Calculations on trigonal GeSe2 (germanium diselenide) (#164) with PBE+D3(BJ) yield an average volume per atom of 22 Å3/atom. Calculations on tetragonal ordered Sn1.5Ge0.5C (#119) with RPBE yield an average volume per atom of 21 Å3/atom. In the lab, LiRuGa2 (Fm-3m) shows a volume of 14.03 Å³/atom (diffraction). Calculations on LiRuGa2 (Fm-3m) with PET-OMat-S (machine-learned potential) yield an average volume per atom of 14 Å3/atom. Calculations on tetragonal BaHfZn2 (#123) (-1% uniaxial deformation along [110]) with PBE yield an average volume per atom of 24 Å3/atom. With vdW-DF-cx, we obtain for monoclinic Mg2CdZn3O6 (#8) (-2.25% uniaxial deformation along [001]) an average volume per atom of 13 Å3/atom. When TiS (P63/mmc) is measured, the volume is 15.18 Å³/atom (diffraction). With PBEsol, we obtain for hexagonal TiS (titanium monosulfide) (#194) an average volume per atom of 14 Å3/atom. Experimentally, LiOH (P4/nmm) has a volume of 9.08 Å³/atom (diffraction). With MACE-MPA-0+D3(BJ) (machine-learned potential), we obtain for rhombohedral LiOH (lithium hydroxide) (#160) an average volume per atom of 8 Å3/atom. With GFN1-xTB (tight binding), we obtain for NiCo3Si8 (Cmmm) (+1.6% biaxial strain in the (010) plane) an average volume per atom of 14 Å3/atom. With LDA, we obtain for trigonal ordered Hg0.5Zn0.5S (#156) (+0.8% isotropic strain within the (0001) plane) an average volume per atom of 22 Å3/atom. Calculations on monoclinic ordered Si0.5Ge0.2Sn0.3 (#8) (+1% isotropic strain within the (001) plane) with GFN1-xTB (tight binding) yield an average volume per atom of 25 Å3/atom. With LDA, we obtain for trigonal Al2NP (#156) (pressure: 10 GPa) an average volume per atom of 14 Å3/atom. Calculations on trigonal ordered Sn0.8125Si0.1875 (#156) with MACE-MPA-0 (machine-learned potential) yield an average volume per atom of 32 Å3/atom. Calculations on monoclinic SnPtS4 (#10) (-1% isotropic strain within the (001) plane) with PET-OMAD-S+D3(BJ) (machine-learned potential) yield an average volume per atom of 18 Å3/atom. With rigid-ion Morse (force field), we obtain for orthorhombic ordered Ge0.5Si0.5O2 (#65) (+2% uniaxial deformation along [010]) an average volume per atom of 9 Å3/atom. Experimentally, unstrained Bi2Te3 (R-3m) has a volume of 33.95 Å³/atom (diffraction). Calculations on rhombohedral Bi2Te3 (bismuth telluride) (#166) (+1.6% isotropic strain within the (0001) plane) with r2SCAN+D3(BJ)-ATM+SOC yield an average volume per atom of 35 Å3/atom. With r2SCAN, we obtain for orthorhombic Cd5S3SeTe (#44) an average volume per atom of 28 Å3/atom. When ZrMo2 (Fd-3m) is measured, the volume is 17.92 Å³/atom (diffraction). Calculations on C15 ZrMo2 (Fd-3m) with LDA yield an average volume per atom of 17 Å3/atom. Experimentally, CuInSe2 (I-42d) at ambient pressure has a volume of 24.26 Å³/atom (diffraction). Calculations on tetragonal CuInSe2 (copper indium diselenide) (#115) (pressure: 2 GPa) with LDA yield an average volume per atom of 23 Å3/atom. With PET-OMAD-S (machine-learned potential), we obtain for orthorhombic Hf3SnO8 (#25) (-2% uniaxial deformation along [100]) an average volume per atom of 11 Å3/atom. Calculations on TiSi3C4 (P-4m2) with PBEsol yield an average volume per atom of 11 Å3/atom. In the lab, Sr3V2O8 (R-3m) shows a volume of 14.10 Å³/atom (diffraction). Calculations on palmierite-type strontium orthovanadate with PET-MAD-S 1.6 (machine-learned potential) yield an average volume per atom of 14 Å3/atom. With CHGNet 0.3.0 (machine-learned potential), we obtain for CoNi2Si6 (Immm) an average volume per atom of 13 Å3/atom. In the lab, NiAl (Pm-3m) shows a volume of 11.96 Å³/atom (diffraction). Calculations on B2 nickel monoaluminide (#221) with PBEsol yield an average volume per atom of 12 Å3/atom. Calculations on CuAu-ordered AlInAs2 (P-4m2) (-0.8% uniaxial strain along [110]) with PBEsol+D3 yield an average volume per atom of 25 Å3/atom. With SevenNet-0 (machine-learned potential), we obtain for orthorhombic Na2FeO3 (#36) (-0.5% isotropic strain within the (001) plane) an average volume per atom of 15 Å3/atom. With LDA, we obtain for rhombohedral Li2SnMoO6 (#148) an average volume per atom of 10 Å3/atom. Calculations on tetragonal CuInSb (#107) with rev-vdW-DF2 yield an average volume per atom of 22 Å3/atom. With PBE, we obtain for orthorhombic Pb2HfTiO6 (#25) an average volume per atom of 14 Å3/atom. With PET-MAD-S 1.6 (machine-learned potential), we obtain for Sn2SbTaO6 (P4/mmm) (at 8 GPa) an average volume per atom of 14 Å3/atom. Calculations on rhombohedral Ga2In2PSb3 (#160) with MACE-MPA-0 (machine-learned potential) yield an average volume per atom of 31 Å3/atom. With GFN1-xTB (tight binding), we obtain for trigonal In2Ga4As5Sb (#156) an average volume per atom of 26 Å3/atom. Calculations on TaWCo6 (P-6m2) with PBE yield an average volume per atom of 12 Å3/atom.